{"formula": "FeCoNi4 (021)", "sg": "Pmmm", "xc": "r2SCAN meta-GGA", "surface energy [J/m²]": 2.49}
{"formula": "Ba4Mn2Ti2O11 (211)", "sg": "P4_2/mmc", "xc": "r2SCAN meta-GGA", "surface energy [J/m²]": 0.91}
{"formula": "KInSe2", "sg": "C2/c", "xc": "r2SCAN+rVV10", "theoretical band gap [eV]": 2.06, "observed": "KInSe2 (C2/c): band gap 2.71 eV (film, UV/visible spectroscopy)"}
{"formula": "Sr5Sn2Ge", "sg": "Pbcm", "xc": "r2SCAN meta-GGA", "density [g/cm³]": 4.28, "energy above competing phases [meV/atom]": 6, "cohesive energy [eV/atom]": 3.16, "states at Fermi level [per eV per atom]": 0.13}
{"formula": "Cr2Ge", "sg": "Pmmn", "xc": "r2SCAN meta-GGA", "density [g/cm³]": 6.51, "cohesive energy [eV/atom]": 3.63, "states at Fermi level [per eV per atom]": 0.717}
{"formula": "La3O4", "sg": "R-3m", "xc": "r2SCAN meta-GGA", "remark": "the magnetic order is undecided", "magnetic moment [μB per atom]": 0.14}
{"formula": "YMn2Co", "sg": "F-43m", "xc": "r2SCAN meta-GGA", "volume [Å³ per atom]": 17.2}
{"formula": "Na10Ni7Al12O36", "sg": "C2/m", "xc": "HSE06 hybrid DFT", "remark": "the magnetic order is undecided", "largest atomic moment [μB]": 1.73, "magnetisation [T]": 0.04}
{"formula": "La4O5", "sg": "P-3m1", "xc": "r2SCAN meta-GGA", "largest atomic moment [μB]": 0.43, "magnetisation [T]": 0.00, "size of the spin polarisation at Fermi level [%]": 0.00, "lead of parallel spins over the best other order [meV per magnetic atom]": -21}
{"formula": "TiAu8", "sg": "I4/mmm", "xc": "r2SCAN meta-GGA", "largest atomic moment [μB]": 0.89, "magnetisation [T]": 0.00, "size of the spin polarisation at Fermi level [%]": 0.00, "lead of parallel spins over the best other order [meV per magnetic atom]": -19.4}
{"formula": "chalcopyrite ZnGeSb2", "sg": "I-42d", "case": "start: r²SCAN", "xc": "GW (G0W0 from r2SCAN)", "theoretical band gap [eV]": 0.45}
{"formula": "AlMoSiO5", "sg": "Pmc2_1", "xc": "r2SCAN meta-GGA", "volume [Å³ per atom]": 11.8}
{"formula": "Mg2Al4ZrSiN8", "sg": "Pm", "xc": "r2SCAN meta-GGA", "volume [Å³ per atom]": 11.0}
{"formula": "Pd2InF7", "sg": "C222_1", "xc": "r2SCAN meta-GGA", "density [g/cm³]": 5.43, "energy above competing phases [meV/atom]": 41, "cohesive energy [eV/atom]": 3.60}
{"formula": "LiAu3Al5", "sg": "Imm2", "xc": "r2SCAN meta-GGA", "magnetic moment [μB per atom]": 0.00}
{"formula": "TiRu2O6", "sg": "P4_2/mnm", "xc": "r2SCAN+U", "largest atomic moment [μB]": 0.98, "magnetisation [T]": 0.00, "lead of parallel spins over the best other order [meV per magnetic atom]": -171}
{"formula": "FeF3", "sg": "P4_2/mnm", "xc": "a test of r2SCAN+U's magnetic order (no splitting calculated)", "mean altermagnetic splitting in HSE06 [eV]": 0.000}
{"formula": "NiSeO3", "sg": "Pnma", "xc": "r2SCAN+U", "theoretical least direct gap [eV]": 3.41}
{"formula": "NbMn6Os3", "sg": "R32", "xc": "r2SCAN meta-GGA", "formation energy [eV per atom]": -0.08}
{"formula": "Mg2SiO4", "sg": "P-42_1m", "xc": "r2SCAN meta-GGA", "bulk modulus [GPa]": 91, "observed": "Mg2SiO4 (orthorhombic): bulk modulus 129 GPa (single crystal, adiabatic, ultrasonic)"}
{"formula": "TiTa3C", "sg": "P4/nmm", "xc": "r2SCAN meta-GGA", "density [g/cm³]": 13.14, "energy above competing phases [meV/atom]": 105, "cohesive energy [eV/atom]": 7.57, "states at Fermi level [per eV per atom]": 0.84}
{"formula": "Hf2W3Zn", "sg": "R-3m", "xc": "r2SCAN meta-GGA", "formation energy [eV per atom]": -0.02}
{"formula": "LaFeGa6", "sg": "P4/mmm", "xc": "r2SCAN meta-GGA", "theoretical band gap [eV]": 0.00}
{"formula": "Ti3Nb2Sb", "sg": "P-3c1", "case": "compare: mixture", "xc": "BEEF-vdW", "formation energy in BEEF-vdW [eV per atom]": -0.242, "spread of the formation energy over BEEF-vdW's ensemble [eV per atom]": 0.093, "spread of the energy above the mixture of its competing phases [meV per atom]": 9, "share of the ensemble in which it lies below the mixture of its competing phases [%]": 84}
{"formula": "Co2Pd14S7 (311)", "sg": "Fmm2", "xc": "DFT (PBEsol)", "surface energy [J/m²]": 1.23}
{"formula": "GeS4", "sg": "P-4", "xc": "r2SCAN+rVV10", "volume [Å³ per atom]": 23.0}
{"formula": "Ba3IrO6", "sg": "R-3", "xc": "r2SCAN meta-GGA", "density [g/cm³]": 6.57, "cohesive energy [eV/atom]": 5.24}
{"formula": "Zr6MnTe2", "sg": "P-62m", "xc": "r2SCAN meta-GGA", "formation energy [eV per atom]": -0.55}
{"formula": "Cs2AgSb", "sg": "Cmcm", "xc": "r2SCAN meta-GGA", "volume [Å³ per atom]": 42.5}
{"formula": "CuVO2", "sg": "R-3m", "case": "reaction: anode_Li", "xc": "the RPA on a reaction (on r2SCAN's orbitals, with some energies from r2SCAN)", "remark": "from its rivals", "mean voltage with Li down to 0.05 V by the RPA [V]": 1.05}
{"formula": "NaTlBr4 (100)", "sg": "P2_1/c", "xc": "r2SCAN+rVV10", "surface energy [J/m²]": 0.18}
{"formula": "NiCo3S4", "sg": "P-3m1", "xc": "r2SCAN+rVV10", "magnetic moment [μB per atom]": 0.24}